Computed values

Compound	Symmetry	System	experiment	Method	Remark	Result
Mg2GeTe4	I-42m	-	-	WC	-	hole effective mass (harmonic mean over directions) 0.927 m_0; Poisson's ratio (Voigt–Reuss–Hill average) 0.366; aggregate compressional wave velocity V_P 2.705 km/s; speed of sound (shear waves, polycrystal) 1.243 km/s; elastic Debye temperature θ_D 129.2 K
Cd3WN4	I-42m	-	-	DFT-PBEsol	doubtful	hole effective mass (harmonic mean over directions) 0.847 m_0
ZrTiIr	Imma	-	-	DFT-r2SCAN	-	a 5.379 Å; unit-cell parameter b 5.514 Å; cell parameter along the c axis 7.092 Å; mass density 10.46 g/cm³; nearest-neighbor distance averaged over all atoms 2.728 Å; shortest Ir–neighbor distance in the first coordination shell 2.618 Å
NbMoInC	P-3m1	-	-	PET-OMAD-S (machine-learned potential)	-	V/N 14.9 A^3/atom
Mo5V3	Cmmm	in the Mo5Cr3 lattice	-	TASK	-	average DOS within approximately ±0.2 eV of the Fermi level 0.442 states/eV per atom
Cs2ZnSi	Cmcm	-	-	optB88-vdW	-	V/N 38.0 A^3/atom
Nb6CuAsP	P-6	-1.2% biaxial strain in the (0001) plane	-	OFR2	-	average DOS within approximately ±0.2 eV of the Fermi level 0.868 states/eV per atom
L10 VRh	-	-	-	AM05	-	computed band gap 0.00 eV
Sr3Al3Si2SbO14	P321	-	-	DFT (LDA)	-	CBM effective mass 0.47 m_0
AgZnInTe3	Cm	-	-	LMBJ	-	hole effective mass (harmonic mean over directions) 0.669 m_0
calcite-type GaBO3	R-3c	-	-	DFT-r2SCAN	-	onset energy of strong light absorption (abs. coeff. 10/μm) 6.827 eV; optical reflectivity at a wavelength of 589 nm 8.770 %; refractive index n (λ = 589 nm) 1.841; optical constant k at λ = 589 nm 0.000; refractive index n (λ = 193 nm) 2.186; optical constant k at λ = 193 nm 0.093
Ba2MgCdAs4	I-4m2	on the lattice of Ba2MgZnAs4	-	rVV10	-	computed band gap 0.00 eV
InGa4As3Bi2	R3m	-	-	MACE-MPA-0 (machine-learned potential)	-	V/N 28.6 A^3/atom
Hf3C2N	P-3m1	-	-	DFT-PBEsol	-	formation energy -1.40 eV atom⁻¹
Sc2Ir3PdSi4	P-4m2	-	-	DFT-r2SCAN	-	bulk elastic modulus 187 GPa
SrHfO3	Cmcm	-	SrHfO3 (Pnma): band gap 6.1 eV (film, spectroscopic ellipsometry)	HSEsol	-	computed minimum vertical band gap 4.884 eV